Nb2O2(Se2O5)(SeO3)2 (Pc) by HSE06 hybrid DFT => theoretical electronic band gap 3.83 eV
Sr2SnO4 (P42/ncm) by HSE06 hybrid DFT => theoretical electronic band gap 4.57 eV; vs measured: Sr2SnO4 (Cmce): optical gap = 4.6 eV (roughly, at an unstated temperature, by optical absorption)
Nb2Co21B6 (Fm-3m) by r2SCAN meta-GGA => theoretical electronic band gap 0.00 eV
CuPS (Pnma) by HSE06 hybrid DFT => theoretical electronic band gap 0.55 eV
Ba2CaPd3O6 (Fmmm) by GW (G₀W₀@r2SCAN) => theoretical electronic band gap 3.10 eV
Mg7Cd24ZnTe32 (Fmm2) by HSEsol => theoretical electronic band gap 1.82 eV
Ag2MgSnS4 (I-42m) by HSE06 hybrid DFT => theoretical electronic band gap 1.70 eV
FeSi-type CoSi by r2SCANh => theoretical electronic band gap 0.00 eV
Ba3ZnO4 (R-3c) by HSE06 hybrid DFT => theoretical electronic band gap 3.46 eV
ordered Cd0.125Zn1.875GaO2N (P1) by B3LYP => theoretical electronic band gap 2.75 eV
ordered GeTe0.5Se0.5 (R-3m) by HSE06+D3 => theoretical electronic band gap 0.30 eV
CeZr3O8 (I-42m) by HSE06 hybrid DFT => theoretical electronic band gap 3.90 eV